| Crystal | Symmetry | System | Method | Remark | Result | experiment |
|---|---|---|---|---|---|---|
| stishovite (SiO2) | P42/mnm | (001) surface, 5.4 Å film | HSE06@PBE | - | calculated energy band gap 6.03 eV | bulk SiO2 (P42/mnm): optical gap = 8.75 eV (single crystal, 290 K, optical absorption threshold) |
| ordered AlIn₀.₅Ga₀.₅O₃ | R3 | - | DFT (r2SCAN) | - | formation enthalpy -2.58 eV atom⁻¹ | - |
| KLaO2 | R-3m | Zr substituting for La, 14.3% Zr | DFT (LDA) | - | calculated largest eigenvalue gap in the neighborhood of the Fermi level 3.634 eV; calculated electronic gap between occupied and empty levels 0.000 eV | - |
| (101̄0) δ′-niobium(III) nitride surface | - | 10.3 Å film | DFT-PBE | - | surface energy 2.22 J m⁻² | - |
| (100) YSc₂InN₄ surface | I4/mmm | 11.6 Å film | RPBE | - | calculated direct band gap 0.970 eV | - |
| NbS2Br2 | C2/m | - | PET-OMAD-S+D3(BJ) (machine-learned potential) | - | average volume per atom 22.0 Å3/atom | - |
| ordered Al₀.₅Ga₁.₅CO | Pm | - | r²SCAN+D3(BJ) | - | density of states within about 0.4 eV of the Fermi energy 0.094 states/eV per atom | - |
| InSb (indium monoantimonide) | - | point defect v_Sb⁰, 32-atom cell | DFT-PBE | - | average outward displacement of the defect's nearest neighbors -0.095 Å; maximum host-atom displacement 0.710 Å | - |
| ZnGeN₂ (zinc germanium dinitride) | R3m | (112̄0) face, 4.8 Å film | vdW-DF2 | doubtful: it includes the strain energy of another functional's geometry | surface energy 1.28 J m⁻² | - |
| Be2Mn | P63/mmc | - | PET-OMAD-S (machine-learned potential) | - | average volume per atom 8.2 Å3/atom | - |
| MgSiN₂ (magnesium silicon nitride) | - | thin film exposing the (110) face, about 10 Å thick (on the ordered crystal's own axes), with Hg for the outermost Mg | DFT-PBEsol | - | EA 3.55 eV | - |
| Ti₅Al₂C₃ MAX phase | - | - | DFT (LDA) | - | unit cell dimension a 3.023 Å; lattice constant c 47.73 Å | a = 3.064, c = 48.23 Å (powder, X-ray diffraction) |
| ordered Ga₀.₈Al₀.₂As | Cm | point defect Sn_Ga (site 2 of 4), 1 in 12 | DFT (r2SCAN) | - | unit cell dimension a 7.017 Å; unit-cell edge length b 4.054 Å; lattice constant c 16.60 Å; average bond length at the dopant site (4 nearest neighbors) 2.643 Å; volumetric strain based on volume per atom 2.699 % | - |
| (101̄0) CrFeSb₂ surface | P3̄m1 | 10.2 Å film | DFT-PBEsol | - | vacuum work function 4.58 eV | - |
| (010) ordered NiP₀.₅As₀.₅ surface | C2/m | 3.5 Å film | DFT (r2SCAN) | - | calculated energy band gap 0.00 eV | - |
| (100) YPtGa₃ surface | I4̄m2 | 8.1 Å film | DFT-PBE | - | density of states within about 0.2 eV of the Fermi energy 0.464 states/eV per atom | - |
| BaLa₂HfO₆ | - | thin film exposing the (001) face, about 9 Å thick (on the ordered crystal's own axes), with Y for the outermost La | DFT-PBE | - | calculated energy band gap 3.24 eV | - |
| Cr₂V₂O₇ | C2/m | neutral vanadium antisite on the chromium site, 33-atom cell, from the pure elements | DFT-PBE | - | defect formation enthalpy ΔHf -0.73 eV | - |
| MoCrAl | I4mm | - | SevenNet-l3i5 (machine-learned potential) | without LO-TO splitting | maximum zone-center phonon frequency (no LO-TO splitting) 319 cm⁻¹ | - |
| C | - | P substituting for C in a sheet, 1 in 32 | PET-OMat-S+D3(BJ) (machine-learned potential) | - | substitutional energy 2.63 eV | - |
| LiCu | P4/mmm | - | WC | doubtful: it includes the strain energy of another functional's geometry | mixing energy relative to Li and Cu in the Fm3̄m structure 20.74 meV/atom | - |
| TiMoTe4 | P-6m2 | - | rVV10 | - | unit cell dimension a 3.693 Å; lattice constant c 13.94 Å | - |
| Sc4AlN5 | C2/m | (100) surface, 4.5 Å film | DFT (r2SCAN) | doubtful: it includes the strain energy of another functional's geometry | surface energy 3.85 J m⁻² | - |
| NbMoS₃Se | - | isolated sheet | DFT-PBE | doubtful | vacuum work function 5.98 eV | - |
| YAlO₃ (yttrium monoaluminate) | R3̄c | (112̄0) face, 10.5 Å film | DFT-PBEsol | - | EA 2.47 eV | - |
| (112̄0) rhombohedral BiAlO₃ surface | R3c | 5.4 Å film | DFT-PBEsol | - | surface energy 0.77 J m⁻² | - |
| ordered InAs₀.₇₅Sb₀.₂₅ | I4̄2m | - | PBE+D3(BJ) | - | calculated energy band gap 0.00 eV | - |
| MgO (magnesium monoxide) | - | point defect P_O, 1 in 16 | DFT-PBEsol | - | total magnetization of the cell 1 μB; largest on-site spin moment 0.313 μB | - |
| ordered Mg₀.₅Cd₀.₅Te | P3m1 | point defect As_Te (next to 3 Cd and 1 Mg), 1 in 18 | DFT (r2SCAN) | - | unit cell dimension a 4.569 Å; lattice constant c 7.532 Å; average bond length at the dopant site (4 nearest neighbors) 2.606 Å; volumetric strain based on volume per atom -1.362 % | - |
| (001) pyrite-type palladium diselenide surface | - | 12.5 Å film | rev-vdW-DF2 | doubtful: it includes the strain energy of another functional's geometry | surface energy 0.49 J m⁻² | - |
| TaNbBi2 | Pc | - | DFT-PBE | - | energy of mixing ΔE_mix (reference states: NbBi and TaBi, both in space group I41md) -2.607 meV/atom | - |
| Zn6SeS2Te3 | P31m | - | PBE0 | doubtful: it includes the strain energy of another functional's geometry | energy of mixing ΔE_mix (reference states: Zn₂SeTe and Zn₂STe, both in space group P3m1) -1.210 meV/atom | - |